Simulation summary

We ran HSEsol+SOC on Ni2Ag5 in C2/m and found that its calculated band gap is 0.00 eV.
We ran HSE06 on PtPbS2Se in C2/m (remark: doubtful) and found that its calculated band gap is 0.44 eV.
We ran HSE03+SOC on NbZr5N6 in #123 and found that its calculated band gap is 0.00 eV.
When SbAlO3 in #221 is calculated with TASK, the calculated band gap is 1.96 eV.
When MgAl2Se4 in #82 is calculated with GW (G0W0@r2SCAN), the calculated band gap is 4.44 eV.
When Zr6CN5 in #155 is calculated with HSE06, the calculated band gap is 0.00 eV.
We ran HSE06 on ordered Zn0.5Hg0.5Se in #8 (+1% [001] uniaxial strain) and found that its calculated band gap is 0.90 eV.
When CaY2Al9 in #166 is calculated with M06-SX, the calculated band gap is 0.00 eV.
When SnSiTe3 in P-31m is calculated with HSEsol, the calculated band gap is 0.00 eV.
When TiNbMoSi5 in #123 (in the TiNbMoAl5 lattice) is calculated with HSEsol, the calculated band gap is 0.00 eV.
We ran HSE03 on CrSeTe in P3m1 and found that its calculated band gap is 0.00 eV.
We ran vdW-DF2 on Sr4GeSe5 in I4 and found that its calculated band gap is 2.43 eV.
We ran PBEsol on InGa2AlAs4 in #38 (-3% [100] uniaxial strain, lateral dimensions fixed) and found that its calculated band gap is 0.31 eV.
We ran vdW-DF on Cs2Ca2AsP in #99 and found that its calculated band gap is 1.61 eV.
When RaPbTeO6 in P312 is calculated with r2SCAN+rVV10, the calculated band gap is 2.24 eV.
When rhombohedral NiF3 in #167 is calculated with r²SCAN, the calculated band gap is 0.00 eV.
We ran HSE06 on BeCdGe2As4 in I-4 and found that its calculated band gap is 1.01 eV.
We ran HSE03 on Ti2N in #164 (shear strain of +1.2% between the [11-20] and [1-100] directions) and found that its calculated band gap is 0.00 eV.
When FeSi2 in #225 (ε_biax = +3.6% in the (001) plane) is calculated with HSE06, the calculated band gap is 0.00 eV. Experiment gives unstrained FeSi2 (β, Cmce) a band gap of 0.85 eV (direct, approximate).
When ceria (CeO2) in Fm-3m (+1.5% biaxial strain in the (111) plane) is calculated with HSE06, the calculated band gap is 3.56 eV. Measurements on unstrained CeO2 (fluorite, Fm-3m) find a band gap of 3.23 eV (diffuse reflectance).
We ran HSE06 on Ba3Sr3SSe3Te2 in #8 and found that its calculated band gap is 2.53 eV.
We ran r²SCAN on PdGeSe4 in #10 and found that its calculated band gap is 0.00 eV.
We ran DD-r2SCANH on GaAl5PAs5 in #156 (ε_biax = -2.4% in the (0001) plane) and found that its calculated band gap is 2.11 eV.
We ran HSE12 on Ga2Se3 in #9 (in the Ga2S3 lattice) and found that its calculated band gap is 2.43 eV. In the lab, unstrained Ga2Se3 (Cc) shows a band gap of 2.28 eV (optical absorption edge).